At the r2SCAN level, NbZrTi$_2$N$_4$ (niobium zirconium titanium nitride) (Pmm2) (constrained to the HfZrTi$_2$N$_4$ lattice) shows a resistivity at 300 K of 35 μΩ cm.
According to r2SCAN, PdNiSi$_2$ (palladium nickel silicide) (Pmc2$_1$) has a resistivity at 300 K of 14 μΩ cm.
At the PBEsol level, intermetallic CaAlNbIr$_2$ (I$\bar{4}$m2) shows a resistivity at 300 K of 48 μΩ cm.
According to r2SCAN, intermetallic Mg$_3$Rh$_2$Ni (Cmmm) has a resistivity at 300 K of 6 μΩ cm.
In experiments on Ni3Si (Pm-3m), the resistivity is 90 μΩ cm (295 K, upper end of the range 80–90 quoted in a review's table). According to PBEsol, Ni3Si (Pm-3m) (remark: doubtful) has a resistivity at 300 K of 35 μΩ cm.
According to r2SCAN, TiHfC2 (R-3m) (on the lattice of TiVC2) has a resistivity at 300 K of 7 μΩ cm.
According to r2SCAN, ScZrP$_2$ (scandium zirconium phosphide) (I4$_1$/amd) has a resistivity at 300 K of 22 μΩ cm.
According to PBEsol, Ba$_4$AsP (P4/mmm) has a resistivity at 300 K of 73 μΩ cm.
According to PBEsol, SrRhGe2Si (I4mm) has a resistivity at 300 K of 23 μΩ cm.
At the r2SCAN level, intermetallic CaMgAuAl (Cmc2$_1$) shows a resistivity at 300 K of 17 μΩ cm.
As measured, VSi2 (P6222) has a resistivity of 66 μΩ cm (hexagonal). At the r2SCAN level, C40 VSi$_2$ shows a resistivity at 300 K of 51 μΩ cm.
At the r2SCAN level, intermetallic TiRuAl$_4$ (Amm2) shows a resistivity at 300 K of 19 μΩ cm.
At the r2SCAN level, MgLaCu2Ge2 (P-3m1) (on the lattice of MgLaPd2Ge2) shows a resistivity at 300 K of 27 μΩ cm.
According to PBEsol, CuAl5 (C2/m) has a resistivity at 300 K of 6 μΩ cm.
At the r2SCAN level, intermetallic AuPd$_4$In (P3m1) shows a resistivity at 300 K of 20 μΩ cm.
Experimentally, unstrained Ag (fcc, Fm-3m) has a resistivity of 1.62 μΩ cm (293 K). According to r2SCAN, Ag (Fm-3m) (+1.6% uniaxial strain along [111], other dimensions held) has a resistivity at 300 K of 2 μΩ cm.
At the PBEsol level, Nb$_2$WMoC$_4$ (niobium tungsten molybdenum carbide) (Cm) shows a resistivity at 300 K of 40 μΩ cm.
According to PBEsol, intermetallic Ti$_6$PtGa (Pm$\bar{3}$) has a resistivity at 300 K of 79 μΩ cm.
At the r2SCAN level, intermetallic Ag$_3$CuAl$_2$ (P3m1) shows a resistivity at 300 K of 10 μΩ cm.
Experiment gives unstrained PtGe2 (Pnnm) a resistivity of 28.2 μΩ cm. At the PBEsol level, PtGe$_2$ (platinum germanide) (Pnnm) (constrained to the PtSi$_2$ lattice) shows a resistivity at 300 K of 23 μΩ cm.
According to PBEsol, BaCuSi$_2$ (barium copper silicide) (R$\bar{3}$m) has a resistivity at 300 K of 35 μΩ cm.
At the PBEsol level, intermetallic Sc$_3$Zr (P$\bar{6}$m2) (remark: doubtful) shows a resistivity at 300 K of 88 μΩ cm.
According to PBEsol, AgCuAl2 (R3m) has a resistivity at 300 K of 10 μΩ cm.
At the PBEsol level, Sc$_2$Te (scandium telluride) (P6$_3$/mmc) (remark: doubtful) shows a resistivity at 300 K of 121 μΩ cm.
According to PBEsol, TaNb$_2$CN$_2$ (Amm2) has a resistivity at 300 K of 23 μΩ cm.
At the r2SCAN level, VMoC (vanadium molybdenum carbide) (P31m) shows a resistivity at 300 K of 40 μΩ cm.
According to r2SCAN, intermetallic ScRhGa$_5$ (P4/mmm) has a resistivity at 300 K of 17 μΩ cm.
At the r2SCAN level, intermetallic SrYAu$_2$Ga$_2$ (P$\bar{3}$m1) shows a resistivity at 300 K of 29 μΩ cm.
At the PBEsol level, intermetallic Ti$_2$Cu$_2$InGa (P$\bar{6}$m2) (constrained to the Ti$_2$Pd$_2$InGa lattice) shows a resistivity at 300 K of 44 μΩ cm.
At the PBEsol level, Lu2Ga (I4/mmm) shows a resistivity at 300 K of 41 μΩ cm.
According to PBEsol, CaY$_2$Te$_3$ (calcium yttrium telluride) (P$\bar{3}$m1) has a resistivity at 300 K of 57 μΩ cm.
At the PBEsol level, intermetallic Ni$_2$AuAl (P4/mmm) shows a resistivity at 300 K of 21 μΩ cm.